## NbTaV2O8 (Pm), +0.5% biaxial strain in the (001) plane
MACE-MPA-0 (machine-learned potential) results
mean atomic volume: 12 Å³/atom

## tetragonal KTiO3 (No. 99)
GGA-PBEsol results
mean atomic volume: 15 Å³/atom

## orthorhombic Ti3MoAl8 (No. 44), uniaxially strained by -1% along [100]
PET-OMat-S (machine-learned potential) results
mean atomic volume: 16 Å³/atom

## monoclinic SnWO5 (No. 6)
CHGNet 0.3.0 (machine-learned potential) results
mean atomic volume: 14 Å³/atom

## hexagonal Tl3Mg (No. 194), uniaxially strained by +1.5% along [11-20]
DFT-LDA results
mean atomic volume: 25 Å³/atom

## trigonal NiPt (No. 156)
PET-OMat-S (machine-learned potential) results
mean atomic volume: 13 Å³/atom

## B2NP (R3m)
PET-MAD-S 1.6 (machine-learned potential) results
mean atomic volume: 9 Å³/atom

## trigonal Al3B5N8 (No. 156)
PBE+D3(BJ) results
mean atomic volume: 10 Å³/atom

## CuPt-ordered Ga2PAs
r²SCAN results
mean atomic volume: 21 Å³/atom

## Hf3Zr2Se10 (P-3m1)
PBE+D3(BJ) results
mean atomic volume: 24 Å³/atom

## PbTiO3 (P4/mbm)
GGA-PBE results
mean atomic volume: 13 Å³/atom
expt.: PbTiO3 (P4mm): volume = 12.67 Å³/atom (158 K, diffraction)

## orthorhombic WMoO5 (No. 38)
GGA-PBEsol results
mean atomic volume: 13 Å³/atom

## hexagonal K2Be2AsSb (No. 187)
PET-MAD-S 1.6 (machine-learned potential) results
mean atomic volume: 25 Å³/atom

## tetragonal scandium niobate (No. 88), at 5 GPa
r²SCAN results
mean atomic volume: 11 Å³/atom

## monoclinic Pb5GeSi2 (No. 8)
r²SCAN results
mean atomic volume: 33 Å³/atom

## cubic MgGd4Co (No. 216)
PBE+U results
mean atomic volume: 27 Å³/atom